Computed values

Formula & Space group & Case & Functional & Result & expt. \\
\hline
Y4O4TeSe & Cmmm & - & DFT (PBEsol) & bulk elastic modulus 88 GPa & - \\
(11-20)-oriented TaPbS2 surface & P63/mmc & 6.8 Å film & DFT (PBE) & calculated band gap Eg 0.00 eV & bulk TaPbS2 (P63/mmc): band gap = 0 eV (a metal, no gap) \\
MoSe2 & - & P-on-Se substitution (PSe) in a sheet, 4.17% P & DFT (PBEsol) & largest local spin magnetic moment μ_spin 0.110 μB & - \\
antimonselite (Sb2Se3) & - & - & PET-OMat-S+D3(BJ) (machine-learned potential) & atomic volume 26.4 Å3/atom & volume = 26.92 Å³/atom (diffraction) \\